Calculated properties

| crystal | symmetry | case | observed | functional | remark | result |
|---|---|---|---|---|---|---|
| cubic boron phosphide | - | on the r2SCAN structure | bulk modulus 173 GPa (zinc blende, elastic measurements) | AFQMC, under hydrostatic pressure | in a supercell of 8 atoms, carried to the infinite crystal by the RPA | bulk elastic modulus 169 GPa |
| AgPd(IO3)3 | P-1 | - | volume 15.61 Å³/atom (173 K, diffraction) | BLYP | it relaxed far from the starting structure | atomic volume 19 Å^3/atom |
| B2 PtSc | - | - | a = 3.268 Å (CsCl type) | HSE | - | a-axis length 3.280 Å |
| iron(II) oxide | Fm-3m, cubic | - | bulk modulus 146 GPa (NaCl type, 298 K, nonstoichiometric FexO, independent of x; isothermal, with pressure derivative 4, hydrostatic X-ray compression) | DFT-LDA | - | bulk elastic modulus 218 GPa |
| γ-silver tungstate | Fd-3m, cubic | on the r2SCAN structure | band gap 3.21 eV (powder, diffuse reflectance) | CAM-B3LYP | - | calculated bandgap energy 6.5 eV |
| beryllium aluminate | Pnma, orthorhombic | - | a = 9.404, b = 5.476, c = 4.427 Å (diffraction, on the paper's own axes) | optB86b-vdW | - | a-axis length 9.457 Å; cell parameter along the b axis 5.506 Å; unit-cell parameter c 4.449 Å |
| AuTeI | P21/c | - | volume 32.36 Å³/atom (diffraction) | revPBE+D3 | - | atomic volume 30 Å^3/atom |
| silver orthoperiodate | R-3c, rhombohedral | - | volume 13.63 Å³/atom (diffraction) | GGA-PBEsol | - | atomic volume 13 Å^3/atom |
| alpha-strontium phosphate | R-3m, rhombohedral | - | formation enthalpy -987.3 kcal/mol (298 K) | rev-vdW-DF2 | - | formation energy -3.1 eV per atom |
| rock-salt ytterbium monoselenide | Fm-3m, cubic | - | formation enthalpy -443.9 kJ/mol, or -2.3004 eV/atom (298 K) | revPBE | - | formation energy -1.9 eV per atom |
| CdI2-type hafnium ditelluride | - | - | a = 3.951, c = 6.659 Å (CdI2 type) | rVV10 | - | a-axis length 4.021 Å; unit-cell parameter c 6.763 Å |
| AlB2-type zirconium diboride | - | - | C33 436 GPa (single crystal, 300 K, rectangular parallelepiped resonance), C44 247.5 GPa (single crystal, 300 K), C66 255.4 GPa (single crystal, 300 K, rectangular parallelepiped resonance) | r²SCAN+D3 | - | second-order elastic constant C33 452 GPa; second-order elastic constant C44 265 GPa; second-order elastic constant C66 269 GPa |